First-principles data

With PET-OMat-S (machine-learned potential), we obtain for PtRuZnZr in F-43m, No. 216 a G_Hill of 66.82 GPa, an E_VRH of 178.0 GPa, a second-order elastic constant C11 of 236.1 GPa, a second-order elastic constant C12 of 146.3 GPa, a second-order elastic constant C44 of 87.21 GPa and a polycrystalline Poisson's ratio ν (Hill average) of 0.332. Calculations on Ti6RuTe2 in P-62m with DFT (r2SCAN) yield an E_form of -0.5 eV/atom. With DFT (r2SCAN), we obtain for ordered Mg0.2Hg0.2Zn0.6Te in R3m, No. 160 a me* of 0.10 mₑ. Calculations on CsS2Sc in R-3m, No. 166 with BLYP yield a calculated direct band gap of 2.332 eV. With DFT (r2SCAN), we obtain for Ag2GeHgTe4 in I-42m, No. 121 a min. optical phonon freq. at Γ (imag. as negative) of 21.06 cm⁻¹, a lattice thermal conductivity at room temperature, averaged over x, y and z of 0.837 W/m·K, a κ_lat ⊥ c at room temperature of 0.862 W/m·K and a Tr(κL)/3 at room temperature with zero isotopic mass variance of 0.845 W/m·K. With DFT (PBEsol), we obtain for RbRhTe2 in P-3m1, No. 164 (in the KRhTe2 lattice) a calculated band gap Eg of 0.5 eV. With GAM, we obtain for RuPd2NiGe2 in P-4m2 a N(E) within ~0.2 eV of EF of 0.871 states/eV per atom. Calculations on α-Ga2O3 in R-3c (+3% uniaxial strain along [1-100]) with hybrid DFT (HSE06) yield a calculated band gap Eg of 4.4 eV. When unstrained Ga2O3 (α, corundum, R-3c) is measured, the band gap is 5.1 eV. Calculations on BrFTl2 in R-3m, No. 166 with DFT (PBEsol) yield a mean atomic volume of 27 Å^3/atom. Calculations on OSc4 in Pm-3m, No. 221 with DFT (r2SCAN) yield an E_form of -1.2 eV/atom. With DFT (LDA), we obtain for Ta2CSe2 in C2/m a N(E) within ~0.4 eV of EF of 0.214 states/eV per atom. Calculations on β-O3Te with DFT (r2SCAN) yield a lattice constant a of 4.945 Å, a length of lattice vector c of 13.08 Å, a calculated density of 6.317 g/cm3, a mean nearest-neighbor separation of 1.917 Å, a shortest O–neighbor distance in the first coordination shell of 1.917 Å and a distance from O to its farthest first-shell neighbor of 1.917 Å. When it is measured, a = 4.9, c = 13.02 Å (powder X-ray diffraction) and the density is 5.07 g/cm³.